DFT results

With r2SCAN, we obtain for IrCuIn2 (space group No. 38) a Bader volume averaged over Ir sites of 20.9 Å³, a Bader volume averaged over Cu sites of 14.3 Å³ and a Bader volume averaged over In sites of 17.0 Å³.
Calculations on Sr2Au3Zn2 (space group Cmcm) with r2SCAN yield a V_zz(Zn) of -2.34 ×10²¹ V/m², an asymmetry parameter of the electric field gradient at Zn of 0.63, a Zn quadrupolar coupling magnitude of 6.90 MHz and a position of the highest-frequency peak in the zinc NQR spectrum of 1.94 MHz.
Calculations on ZrOsSi (space group No. 62) with r2SCAN yield a computed VBM–CBM gap of 0.00 eV. Experimentally, ZrOsSi (Pnma) has a band gap of 0 eV (a metal, no gap).
Calculations on SrSb2O6 (space group P63/mcm) with r2SCAN yield a V_zz(Sr) of -5.16 ×10²¹ V/m², an asymmetry parameter of the electric field gradient at Sr of 0.00, a Sr quadrupolar coupling magnitude of 38.0 MHz, a position of the highest-frequency peak in the strontium NQR spectrum of 6.34 MHz, a V_zz(Sb) of 3.95 ×10²¹ V/m² and an asymmetry parameter of the electric field gradient at Sb of 0.00.
Calculations on Hf2CrIr (space group No. 225) with r2SCAN + spin-orbit coupling yield a μ_orb of Hf (spins ∥ a) of -0.021 Bohr magnetons and a μ_orb of Ir (spins ∥ a) of 0.016 Bohr magnetons.
With r2SCAN+rVV10, we obtain for TlNpS2Cl (space group No. 11) a conduction-band effective mass along b of 3.3 m0, an effective mass m_n* for electrons 12° away from [10−1] of 33 m0 and an effective mass m_n* for electrons 15° away from [101] of 37 m0.
With r2SCAN+rVV10, we obtain for C28H30N4NiO8 (space group P-1) a magnetic moment per atom of 0.03 μ_B/atom.
Calculations on α-eucryptite (LiAlSiO4) with r2SCAN yield an energy separation between the two highest valence bands of 0.01 eV.
With r2SCAN+rVV10, we obtain for C4H7N3O3 (space group P21/c) a formation energy relative to the convex hull of 403 meV atom⁻¹, an E_coh per atom of 4.36 eV/atom and a crystal density of 1.63 g/cm³.
With r2SCAN, we obtain for SrLa2Ag2 (space group No. 127) a reflectivity at 450 nm of 47 %, a reflectivity at 550 nm of 59 %, a reflectivity at 633 nm of 62 % and a reflectivity at 650 nm of 62 %.
Calculations on Hf2TiAuC (space group No. 123) with r2SCAN yield a ρλ along the worst axis of 27.3 ×10⁻¹⁶ Ω m².
With r2SCAN, we obtain for Sc4Cu3Ga16 (space group No. 123) a N(E_F) of 0.37 per eV per atom.